DFT results

Within PBEsol+D3(BJ), the wurtzite ZnS(10$\bar{1}$0) surface (13.3 Å film) is found to have an IP of 6.0 eV. In the lab, ZnS (phase not stated) shows an ionisation energy of 7.5 eV. the AlN(110) surface (F$\bar{4}$3m, cubic) (12.4 Å film) was studied in PBE0@PBE, where its IP equals 7.0 eV. As measured, AlN (P63mc) has an ionisation energy of 9.5 eV (air-exposed epitaxial film, unchanged after sputter and anneal, synchrotron ARUPS). the Lu$_2$O$_3$(0001) surface (P$\bar{3}$m1, trigonal) (16.9 Å film) was studied in PBEsol, where its IP equals 6.7 eV. Within PBE, the (010) surface of InGaAl2S6 (Cm) (7.4 Å film) is found to have an IP of 5.2 eV. The (100) surface of ScIn2N3 (Cmc21) (5.3 Å film) was studied in r2SCAN, where its IP equals 5.3 eV. Within HSE06@PBE, a free-standing 2D crystal of ordered Sn$_{0.5}$Ge$_{0.5}$Bi$_2$Te$_4$ (C2/m, monoclinic) (1 layer) is found to have an IP of 5.1 eV. Within optB88-vdW, a neutral missing Se atom (next to 3 Sb) in a sheet of GeSb$_2$Se$_2$Te$_2$ (28-atom cell) (remark: doubtful) is found to have an IP of 6.0 eV. A free-standing 2D crystal of AsSbSeTe$_2$ (R3m, rhombohedral) (3 layers) was studied in LDA, where its IP equals 5.0 eV. Within optB86b-vdW, a free-standing 2D crystal of MoSSe (remark: doubtful) is found to have an IP of 5.5 eV. A free-standing 2D crystal of ordered Hf$_{0.5}$Zr$_{0.5}$Se$_2$ (P2$_1$/m, monoclinic) (1 layer) was studied in HSE06@PBE, where its IP equals 5.9 eV. Within r2SCAN, the zincblende GaP(110) surface (F$\bar{4}$3m, cubic) (7.7 Å film) is found to have an IP of 5.6 eV. When the (110) surface of GaP (F-43m) is measured, the ionisation energy is 6.01 eV ((110) face). the ordered AlAs$_{0.75}$Sb$_{0.25}$(010) surface (Cm, monoclinic) (4.1 Å film) was studied in PBE, where its IP equals 5.5 eV. Within PBEsol, the BaPbSn$_2$S$_4$(010) surface (C2/m, monoclinic) (4.2 Å film) is found to have an IP of 4.4 eV. Within PBE, the BiSi$_2$NbO$_8$(100) surface (I$\bar{4}$m2, tetragonal) (6.8 Å film) is found to have an IP of 6.8 eV. the TiGeO$_4$(100) surface (Imm2, orthorhombic) (5.6 Å film) was studied in PBEsol, where its IP equals 8.0 eV. Within RPBE, the (100) surface of SnGeO4 (P-421m) (6.9 Å film) is found to have an IP of 7.9 eV. The (110) surface of LiH (Fm-3m) (9.8 Å film) was studied in rSCAN, where its IP equals 4.5 eV. Within HSE06, a free-standing 2D crystal of SbBr$_3$ (C2/m, monoclinic) (1 layer) is found to have an IP of 7.2 eV. Within vdW-DF2, a sheet of Hf3ZrS12 is found to have an IP of 6.2 eV. Within PBEsol, the (001) surface of thenardite (Na2SO4) (Fddd) (9.3 Å film) is found to have an IP of 7.0 eV. Within PBE+D3(BJ), a thin film exposing the (001) face of MgS (about 10 Å thick, with Cd for the outermost Mg) is found to have an IP of 4.8 eV. Within PBE+D3(BJ), a sheet of WSSe (R3m) (2 layers) (remark: doubtful) is found to have an IP of 4.2 eV. Within RPBE, the ordered CdSe$_{0.5}$Te$_{0.5}$(11$\bar{2}$0) surface (P3m1, trigonal) (4.5 Å film) is found to have an IP of 5.6 eV. Within PBE, the (001) surface of diamond cubic Si (Fd-3m) (16.3 Å film, hydrogen-capped) is found to have an IP of 4.9 eV. the Mg$_2$Sn$_3$O$_8$(100) surface (C2/m, monoclinic) (4.9 Å film) was studied in PBEsol, where its IP equals 6.1 eV. A free-standing 2D crystal of WSTe was studied in HSE06 (remark: doubtful), where its IP equals 6.1 eV. the wurtzite ZnTe(10$\bar{1}$0) surface (P6$_3$mc, hexagonal) (3.8 Å film) was studied in PBE0@PBE, where its IP equals 6.4 eV. Experimentally, ZnTe (F-43m) has an ionisation energy of 5.79 eV. Within HSE06, the BAlN$_2$(11$\bar{2}$0) surface (P3m1, trigonal) (8.6 Å film) is found to have an IP of 5.9 eV. The (101) surface of SrFe2As2 (I4/mmm) (3.8 Å film) was studied in PBE (remark: doubtful), where its IP equals 4.4 eV. the LiCoOSe(11$\bar{2}$0) surface (R3m, rhombohedral) (9.4 Å film) was studied in PBEsol, where its IP equals 4.6 eV. Within PBE+D3(BJ), a free-standing 2D crystal of CdI2-type PtO$_2$ (4 layers) is found to have an IP of 6.9 eV. the tetragonal zircon BiVO$_4$(110) surface (I4$_1$/amd, tetragonal) (5.2 Å film) was studied in HSE06, where its IP equals 8.8 eV.